[r²SCAN] HgZnS2 (mercury zinc sulfide) (P6_3mc) (remark: without LO-TO splitting): top optical phonon = 333 cm-1
[LDA] α-CsCl (Pm-3m) (remark: without LO-TO splitting): top optical phonon = 118 cm-1; vs measured: CsCl (Pm-3m): highest zone-centre phonon = 101 cm⁻¹ (film, far-infrared transmission)
[PET-MAD-S 1.6 (machine-learned potential)] InScN2 (P4/mmm), on the lattice of YScN2 (remark: without LO-TO splitting): top optical phonon = 461 cm-1
[SevenNet-0 (machine-learned potential)] Mo4BCP2 (P-3m1) (remark: without LO-TO splitting): top optical phonon = 584 cm-1
[PBEsol] InGaAl2N4 (indium gallium aluminum nitride) (Pm) (remark: without LO-TO splitting): top optical phonon = 719 cm-1
[PET-OMAD-S (machine-learned potential)] Cd4Te3Se (P-43m), biaxially strained by -1.5% in the (111) plane (remark: without LO-TO splitting): top optical phonon = 171 cm-1
[MACE-MPA-0 (machine-learned potential)] NbRu2Co3 (P3m1) (remark: without LO-TO splitting): top optical phonon = 253 cm-1
[PBE] YHF (F-43m), under 12 GPa pressure (remark: without LO-TO splitting): top optical phonon = 1053 cm-1
[PBEsol] Zr-Ni compound Zr2Ni (I4/mcm) (remark: without LO-TO splitting): top optical phonon = 225 cm-1
[PW91] B1 NbC (remark: without LO-TO splitting): top optical phonon = 515 cm-1; vs measured: zone-centre TO phonon = 17 THz (zone-centre optical mode, TO and LO not distinguished)
[PBE] rutile GeO2, biaxially strained by +0.5% in the (001) plane (remark: without LO-TO splitting): top optical phonon = 778 cm-1; vs measured: unstrained GeO2 (rutile, P42/mnm): highest zone-centre phonon = 870 cm⁻¹ (single crystal, B2g, Raman)
[MACE-MPA-0 (machine-learned potential)] Nb4TaN5 (niobium tantalum nitride) (I4/mmm) (remark: without LO-TO splitting): top optical phonon = 555 cm-1